First-principles data

formula; symmetry; system; measured; functional; remark; result
CaK2I4; I4/mmm, #139; -; -; MS-B86bl; -; V/N 51.9 Å³/atom
Mg3Hg2S4Se; I-4m2, #119; -; -; hybrid DFT (HSE06); -; theoretical VBM–CBM gap 2.39 eV
InCoMn2; F-43m, #216; -; -; GAM; -; "electronic density of states near the Fermi level (within about 0.2 eV) 1.094 states/eV per atom; Fermi-surface average of v_F 2.758 10⁵ m/s; spin polarization ratio near the Fermi energy -48.32 %; highest spin moment of any atom 4.052 μ_B"
GeBr2; P63mc; -; -; DSH; -; theoretical minimum direct band gap 3.345 eV
SnLaSbO6; P-31m, #162; -; -; MACE-MPA-0 (machine-learned potential); -; "G_H 44.71 GPa; VRH Young's modulus 117.3 GPa; ω_max(Γ) of the simulation cell 629.3 cm^-1; E − E(P312 ordering) 31.30 meV/atom; VRH Poisson's ratio 0.312; polycrystalline P-wave velocity 5.265 km/s"
Sc2Se2S; R3m, #160; -; -; rev-vdW-DF2; -; "volumetric mass density 4.031 g/cc; mean nearest-neighbor separation 2.601 Å; a-axis lattice constant 3.809 Å; c-axis length 27.54 Å; average distance from the Sc site to its 6 nearest neighbors 2.689 Å"
HfCaS3; R-3, #148; -; -; DFT (r2SCAN); -; V/N 23.6 Å³/atom
Sn2Si5C; I-4, #82; +2.4% (001) biaxial strain; -; MACE-MPA-0 (machine-learned potential); -; "energy difference ΔE with respect to the unstrained lattice 4.323 meV/atom; average of the two in-plane principal stresses (tension taken as positive) 1.427 GPa"
AsSb2S4; R-3m; -; -; optB86b-vdW; doubtful: it includes the strain energy of another functional's geometry; enthalpy of formation -0.22 eV per atom
PbCaZnS3; Cmcm; -; -; DFT (r2SCAN); -; V/N 23.4 Å³/atom
ReCs2F6; P-3m1, #164; +0.75% (0001) biaxial strain; -; DFT (r2SCAN); -; magnetic moment 0.33 Bohr magnetons per atom
Ga2PbZnBa; Imm2, #44; -; -; rMS-RPBEl; -; electronic density of states near the Fermi level (within about 0.2 eV) 0.322 states/eV per atom
PtV2Se6; C2/m; no spin; -; rev-vdW-DF2; -; theoretical VBM–CBM gap 0.00 eV
AuAl2S3I; Cm; -; -; hybrid DFT (HSE06); -; average distance from the Au site to its 4 nearest neighbors 2.615 Å
NiIr2; P-3m1, #164; -1.5% (11-20) biaxial strain; -; PBEsol+SOC; -; theoretical VBM–CBM gap 0.00 eV
K2TeI2Br2; Fmmm, #69; -; -; DFT-PBEsol; -; V/N 37.9 Å³/atom
Ti6RhPd; Pm-3; -; -; hybrid DFT (HSE06); -; theoretical VBM–CBM gap 0.00 eV
Cu2CdGeSe2Te2; Fmm2; -1.6% uniaxial strain along [100]; -; hybrid DFT (HSE06); doubtful; theoretical minimum direct band gap 0.589 eV
Ca3SrSiGe; Pmc2_1, #26; -; -; DFT-PBEsol; -; V/N 28.2 Å³/atom
SnReTeS2Se; Cm, #8; +3% (010) biaxial strain, out-of-plane dimension fixed; -; hybrid DFT (HSE06); -; electronic density of states near the Fermi level (within about 0.4 eV) 0.274 states/eV per atom
La2Fe2Ag; Cmmm; -; -; MACE-MPA-0 (machine-learned potential); -; enthalpy of formation -0.01 eV per atom
LaCoZn3; Pm-3m; -; -; optB88-vdW+SOC; -; magnetic moment 0.00 Bohr magnetons per atom
WGe2; I4/mmm; -1.2% biaxial strain in the (110) plane; -; PBEsol+D3(BJ)+SOC; -; theoretical VBM–CBM gap 0.00 eV
CuLiPb2S2F2; P-4m2, #115; -; -; DFT-PBEsol; -; theoretical minimum direct band gap 1.184 eV
AlNiCo; P3m1, #156; -; -; DFT (r2SCAN); doubtful; bulk modulus K 157 GPa
TiHfSiGe; P2_1/m, #11; +2.4% (001) biaxial strain, out-of-plane dimension fixed; -; CHGNet 0.3.0 (machine-learned potential); -; "energy difference ΔE with respect to the unstrained lattice 14.80 meV/atom; average of the two in-plane principal stresses (tension taken as positive) 5.587 GPa"
Ni3Co5; I-4m2, #119; -; -; MACE-MPA-0 (machine-learned potential); -; "G_H 116.1 GPa; VRH Young's modulus 296.1 GPa; elastic modulus C11 323.1 GPa; elastic modulus C12 162.1 GPa; elastic modulus C13 169.6 GPa; elastic modulus C33 328.9 GPa"
PtSnSe4; C2/m, #12; -; -; CAM-B3LYP; -; "theoretical minimum direct band gap 4.007 eV; 50th-percentile optical transition energy 6.783 eV"
C6H11AuCl2S3; P212121; +1% uniaxial strain along [001]; -; r2SCAN+D3(BJ); -; "hole conductivity effective mass (directional harmonic mean) 4.899 m0; energy difference ΔE with respect to the unstrained lattice 0.067 meV/atom; applied uniaxial stress (σ > 0 for tension) 0.173 GPa"
simple cubic P; -; pressure: 2.5 GPa; -; DFT (LDA); -; "electronic density of states near the Fermi level (within about 0.2 eV) 0.303 states/eV per atom; Fermi-surface average of v_F 15.95 10⁵ m/s"
2H-NbSe2; -; -; volume 21.44 Å³/atom (diffraction); GFN1-xTB (tight binding); -; V/N 17.8 Å³/atom
TaS2; P-6m2; on the lattice of TaSe2; -; rev-vdW-DF2; -; electronic density of states near the Fermi level (within about 0.4 eV) 0.684 states/eV per atom